Computed values

ordered Mg0.75Cd0.125Zn0.125O in Cmmm, no. 65 by DFT-LDA → electron effective mass m* 0.33 m0
GaMnCu2Te4 in I-4, no. 82 by r2SCAN meta-GGA → density of states within about 0.2 eV of the Fermi energy 0.300 states/eV per atom, spin polarisation in the vicinity of the Fermi level 94.72 %, maximum local spin moment 4.063 μ_B
lithium calcium aluminum fluoride (LiCaAlF6) in P-31m, no. 162 by GGA-PBE → mean atomic volume 13.0 A^3/atom; vs observed: LiCaAlF6 (P-31c): volume 11.63 Å³/atom (diffraction)
15R-SiC in R3m by SevenNet-0 (machine-learned potential) → mean atomic volume 10.5 A^3/atom; vs observed: SiC (P3m1): volume 10.35 Å³/atom (diffraction)
HgInGaTe4 in Aem2 by PET-OMat-S (machine-learned potential) → mean atomic volume 35.4 A^3/atom
Y2ZnP2Br2 in R3m, on the lattice of Y2CdP2Br2 by AM05 (remark: doubtful: the gap is so narrow that the bands may be inverted) → electron effective mass m* 0.21 m0
GaFe3O6 in R3, no. 146, -0.5% biaxial strain in the (0001) plane by GGA-PBEsol → total magnetic moment per atom 0.50 μ_B/atom
orthorhombic antiperovskite Ca3NAs, +1.5% biaxial strain in the (010) plane, other dimensions held by PBE0@PBE → calculated E_g (direct) 2.620 eV
PbCdIrFe in P4mm, no. 99 by GGA-PBEsol → mean atomic volume 17.2 A^3/atom
PdZr in Pm-3m, no. 221, on the lattice of TiPd by SCAN → density of states within about 0.2 eV of the Fermi energy 0.913 states/eV per atom, mean Fermi speed 6.157 10⁵ m/s
ordered W0.375Mo0.625N in P3m1, no. 156, +2.4% uniaxial strain along [0001] by r2SCAN meta-GGA → unit-cell parameter a 2.835 angstrom, c lattice constant 23.52 angstrom, ρ 11.60 g cm⁻³, average distance from each atom to its closest neighbor 2.165 angstrom, shortest center-to-vertex distance in the N coordination polyhedron 2.130 angstrom, maximum distance from N to its first-shell neighbors 2.294 angstrom
Ba2TiSnO6 in P4/mmm, -3% biaxial strain in the (001) plane by SevenNet-l3i5 (machine-learned potential) → energy relative to the unstrained structure 25.98 meV/atom, mean in-plane stress σ_∥ (positive = tensile) -10.56 GPa